Calculated properties

At the PET-OMAD-S (machine-learned potential) level, Sc3AgGa2 in P4/mmm shows an elastic modulus C44 of 63.73 GPa, a Voigt-Reuss-Hill Poisson ratio ν_VRH of 0.331, a longitudinal sound speed in the polycrystalline material of 4.660 km/s, a polycrystalline transverse sound velocity of 2.342 km/s and an elastic Debye temperature θD of 295.3 K. According to DFT (r2SCAN), Ta3In in P6_3/mmc has a calculated density of 14.50 g/cm³, a mean nearest-neighbour distance of 2.885 Å, a unit-cell parameter a of 5.995 Å, a lattice constant c of 4.839 Å and an average distance from the Ta site to its 12 nearest neighbors of 2.978 Å. According to r²SCANh, Sc2CS in R3m (+2% biaxial strain in the (0001) plane, other dimensions held) has a computed Eg of 0.95 eV. At the r²SCAN+D4+SOC level, Sr3CdS4 in Pm-3m shows a volume per atom of 25.7 Å³/atom. At the hybrid DFT (HSE06) level, ScRhAg2 in I4/mmm (remark: doubtful: it includes the strain energy of another functional's geometry) shows a formation energy per atom of -0.47 eV per atom. According to hybrid DFT (HSE06), Ta2Pb in Cmcm has a formation energy per atom of 0.26 eV per atom. According to hybrid DFT (HSE06), AlGaP2Te6Se2 in P1 has a volume per atom of 32.5 Å³/atom. At the DFT (r2SCAN) level, RbPtO6I in P312 (-1.6% biaxial strain in the (11-20) plane) shows an ε⊥ (normal to the (11-20) plane) of 1.084 %. At the DFT (r2SCAN) level, TiZnGa2 in P4/mmm shows a unit-cell parameter a of 3.928 Å, a lattice constant c of 3.848 Å, a calculated density of 7.066 g/cm³ and a mean nearest-neighbour distance of 2.750 Å. According to rev-vdW-DF2, Nb8Cr in I4/mmm has a computed Eg of 0.00 eV. At the TPSSh level, BeCdO2 in I-42d (at 6 GPa) shows a computed minimum direct band gap of 2.487 eV. According to DFT (r2SCAN), ZrCo2Si2 in I4/mmm has a ρ(300 K) of 12.1 uOhm cm. According to hybrid DFT (HSE06), VTaRh6 in P4/mmm has an electronic DOS in a window of about ±0.2 eV centered on the Fermi energy of 0.344 states/eV per atom. According to DFT (PBEsol), BiGaF6 in R-3 (-0.5% biaxial strain in the (11-20) plane) has a wavenumber of the lowest-lying optical phonon at the Brillouin zone centre (negative if imaginary) of 103.5 cm^-1. At the revTPSS level, LaZn4Pd in F-43m shows a volume per atom of 17.0 Å³/atom. According to DFT (PBEsol), Si3CN4 in Pm has a volume per atom of 10.6 Å³/atom. At the DFT (r2SCAN) level, InGa2Al2Sb5 in Cm (remark: doubtful) shows an average ε∞ of 12.99 and a n∞ (orientational average) of 3.604. According to hybrid DFT (HSE06), Cd2HgMgS4 in Pmm2 has a computed minimum direct band gap of 1.965 eV. According to r²SCAN+SOC, LaAg2Sn2 in I4/mmm has a formation energy per atom of -0.48 eV per atom. At the PET-OMAD-S (machine-learned potential) level, In4Sn4Bi3Sb in P-43m shows a highest zone-center phonon frequency of the computed cell of 107.2 cm^-1. At the r²SCAN+SOC level, V3Mo3Sb2 in R32 shows a volume per atom of 15.6 Å³/atom. At the r²SCAN+D3(BJ) level, H4SnP2F2 in C2/m (-1% biaxial strain in the (001) plane) shows a wavenumber of the lowest-lying optical phonon at the Brillouin zone centre (negative if imaginary) of 63.66 cm^-1. According to DFT (r2SCAN), Zr2SiGeO8 in I-4m2 (-1% biaxial strain in the (110) plane) has a wavenumber of the lowest-lying optical phonon at the Brillouin zone centre (negative if imaginary) of 114.6 cm^-1, an average ε∞ of 3.997 and a n∞ (orientational average) of 1.999. According to hybrid DFT (HSE06), SrCd2P2 in P-3m1 (on the lattice of CaCd2P2) has a computed Eg of 1.63 eV. In experiments on SrCd2P2 (P-3m1), the band gap is 1.29 eV (a direct gap, at 298 K, by photoluminescence, on a powder).